Formula; Space group; System; Method; Result; lab value
Cr2ReO6; P42/mnm, No. 136; -; DFT-HSE06; band gap by HSE06 1.37 eV; -
SrRu2As2; I4/mmm, No. 139; -; HSEsol; formation energy -0.8 eV/atom; -
SrLaRu4As4; Cmmm, No. 65; -; DFT-r2SCAN; volume 19 Å³/atom; -
O'3-NaNiO2; C2/m; j: 0.3, double counting: following, kelvin: 600; PBEsol+DMFT at 600 K with J = 0.3 eV, paramagnetic; "paramagnet's gap by DMFT 0.6 eV; paramagnet's largest lasting local moment along one axis by DMFT 0.9 μB; largest instantaneous local moment along one axis by DMFT 1.23 μB"; -
Sb2SeS2; P21, No. 4; -; DFT-HSE06; computed least direct gap 1.62 eV; Sb2SeS2 (alloy, Pnma): band gap = 1.42 eV (film, optical transmission)
MnSe; Pm-3m, No. 221; -; DFT-PBE; "largest atomic moment 3.80 μB; magnetisation 0.00 T; size of the spin polarisation at Fermi level 0.0 %; lead of parallel spins over the best other order -101 meV per magnetic atom"; -
inverse spinel Mn2FeO4; Imma; -; DFT-r2SCAN; formation energy -1.9 eV/atom; -
TlAu3Se2; P-3m1, No. 164; -; r²SCAN+rVV10; net magnetic moment 0.0 μB/atom; -
Rb2AgVSe4; I-42m, No. 121; -; r²SCAN+rVV10; "density 4.84 g/cm³; energy above competing phases 74 meV/atom; cohesive energy 3.51 eV/atom"; -
TlCl; Immm, No. 71; -; r²SCAN+rVV10; net magnetic moment 0.0 μB/atom; -
LiZn3; Pm-3m, No. 221; -; DFT-r2SCAN; formation energy -0.1 eV/atom; -
K2PtBi; Cmcm, No. 63; -; DFT-r2SCAN; "density 6.20 g/cm³; cohesive energy 2.78 eV/atom; states at Fermi level 0.57 per eV per atom"; -
CuFeF6; P2/c; -; DFT-PBE; "largest atomic moment 3.37 μB; magnetisation 0.00 T; size of the spin polarisation at Fermi level 0.0 %; lead of parallel spins over the best other order -53 meV per magnetic atom"; -
Na2Ta4W5H10; I4/mmm, No. 139; -; DFT-r2SCAN; net magnetic moment 0.0 μB/atom; -
Bi2Se3; Fddd; -; r²SCAN+rVV10; volume 31 Å³/atom; Bi2Se3 (R-3m): volume = 28.38 Å³/atom (diffraction)
NpNiB4; P4/mmm, No. 123; -; DFT-r2SCAN; "largest atomic moment 3.11 μB; magnetisation 0.00 T; size of the spin polarisation at Fermi level 0.0 %; lead of parallel spins over the best other order -175 meV per magnetic atom"; -